compound  space group  system  measured  method  average volume per atom [A^3/atom]
GeHf₂SiY₂  P4mm, no. 99  -  -  PET-OMat-S (machine-learned potential)  22.5
LaLuO₈V₂  I4̄m2, no. 119  (001) in-plane biaxial strain of +0.5%  -  PET-MAD-S 1.6 (machine-learned potential)  14.0
GePt₂SiZr₂  R3m, no. 160  -  -  DFT-r2SCAN  19.3
K₂Li₂O₄Pt  C2/m, no. 12  -  -  mBEEF  12.2
Al₃BN₄  P4̄3m, no. 215  -  -  DFT-r2SCAN  9.2
ZrNb3C3  R3m  -  -  HSE12s  12.8
LaPt₃  Pm3̄m, no. 221  -  volume 16.91 Å³/atom (diffraction)  SG4  18.0
CdI2-type silicon(IV) sulfide  P3̄m1, no. 164  -  SiS2 (I-42d): volume 21.34 Å³/atom (diffraction)  optB88-vdW  18.8
Sc2GeS  P63/mmc  -  -  r²SCAN+SOC  19.8
BGa₃P₃Sb  P3m1, no. 156  -  -  PET-OMAD-S (machine-learned potential)  19.5
AlGeNi  F4̄3m, no. 216  under uniaxial strain of +0.8% in the [110] direction  -  DFT-PBEsol  14.6
Hg₂SSe  P1, no. 1  -  -  SCAN+rVV10  25.8
CuMgZn₂  I4/mmm, no. 139  -  -  DFT-PBEsol  14.2
AsMgPSi  Cc, no. 9  -  -  MACE-MPA-0+D3(BJ) (machine-learned potential)  21.7
stannite-type CdCu₂SnTe₄  -  under uniaxial strain of -1.6% in the [001] direction  -  DFT-r2SCAN  30.1
HfTiHg  P4/nmm  -  -  DFT-PBEsol  19.3
Al₂CuW  P4/mmm, no. 123  -  -  DFT-r2SCAN  13.9
N₃TaW₂  R32, no. 155  -  -  DFT-r2SCAN  10.4
AlAs₃Ga₃Sb  R3m, no. 160  -  -  GFN1-xTB (tight binding)  24.6
BeHgS₃Zn  Imm2, no. 44  (100) in-plane biaxial strain of +1.5%  -  DFT-r2SCAN  19.9
B2 PdAl  Pm-3m  -  -  optB88-vdW  14.7
C₂GeSi₇  R3m, no. 160  (0001) in-plane biaxial strain of -2%  -  DFT-r2SCAN  15.9
AlGaTe₂  P6̄m2, no. 187  -  -  DFT (LDA)  29.2
SrBiBS4  C2/m  -  -  DFT-PBEsol  22.2